DFT results

r2SCAN meta-GGA predicts that rutile osmium(IV) oxide (under an applied pressure of 7.5 GPa) has a volume of 10.5 Å³/atom. As measured, OsO2 (P42/mnm) at ambient pressure has a volume of 10.75 Å³/atom (diffraction).
r2SCAN meta-GGA predicts that Pt2Si (I4/mmm) (-1.5% biaxial strain in the (001) plane) (remark: without LO-TO splitting) has a highest zone-center phonon of 345 cm-1.
PET-OMAD-S (machine-learned potential) predicts that MgCdBeS<sub>3</sub> (P3m1, no. 156) has an elastic constant C44 of 14.19 GPa, a Poisson's ratio (Hill average) of 0.358, a longitudinal speed of sound in a polycrystal of 5.243 km/s, a transverse speed of sound in a polycrystal of 2.468 km/s and an elastic Debye temperature of 303.2 K.
DFT (PBEsol) gives B2 RuGa (Pm-3m) (remark: without LO-TO splitting) a highest zone-center phonon of 223 cm-1.
r2SCAN+D3(BJ) predicts that InGaAlP<sub>3</sub> (P3m1, no. 156) (+1.6% axial strain in the [0001] direction) (remark: doubtful) has an electron effective mass of 0.15 m_e.
MACE-MPA-0 (machine-learned potential) gives WMoCuAl5 (P4/mmm) a shear modulus (Hill average) of 76.83 GPa, a Young's modulus (Hill average) of 200.7 GPa, an elastic constant C11 of 219.5 GPa, an elastic constant C12 of 186.3 GPa, an elastic constant C13 of 98.88 GPa and an elastic constant C33 of 346.3 GPa.
PBE+D4 predicts that zinc-blende boron monoarsenide (ε<sub>biax</sub> = +1% in the (001) plane) has a volume of 13.8 Å³/atom. Experimentally, unstrained BAs (F-43m) has a volume of 13.63 Å³/atom (diffraction).
MACE-MPA-0 (machine-learned potential) predicts that B<sub>2</sub>AsSb (R3m, no. 160) (+0.75% axial strain in the [0001] direction) has an energy relative to the unstrained cell of 0.521 meV/atom and a uniaxial stress, positive in tension of 1.383 GPa.
PET-OMAD-S (machine-learned potential) predicts that Li2O (Fm-3m) (+2% biaxial strain in the (001) plane) has an energy relative to the unstrained cell of 4.223 meV/atom and a mean in-plane stress, positive in tension of 4.102 GPa.
PET-OMAD-S (machine-learned potential) gives rock-salt zinc monoxide (under an applied pressure of 3 GPa) a shear modulus (Hill average) of 77.03 GPa, a Young's modulus (Hill average) of 205.0 GPa, an elastic constant C11 of 278.9 GPa, an elastic constant C12 of 162.9 GPa, an elastic constant C44 of 93.17 GPa and a Poisson's ratio (Hill average) of 0.331. Experiment gives ZnO (P63mc) at ambient pressure a Young's modulus of 122 GPa (single crystal) and a Poisson's ratio of 0.345 (isotropic average of measured elastic constants). Experiment gives ZnO (hexagonal, P63mc) at ambient pressure a shear modulus of 45 GPa (293 K, polycrystal average from single-crystal data).
revTPSS predicts that CaMg<sub>2</sub>Sb<sub>2</sub> (C2/m, no. 12) has a volume of 28.4 Å³/atom. In experiments on CaMg2Sb2 (P-3m1), the volume is 28.51 Å³/atom (diffraction).
SevenNet-l3i5 (machine-learned potential) gives α-titanium (P6<sub>3</sub>/mmc, no. 194) (-2.4% (0001) biaxial strain, out-of-plane dimension fixed) a lowest optical phonon at the zone centre (negative if imaginary) of 88.64 cm⁻¹.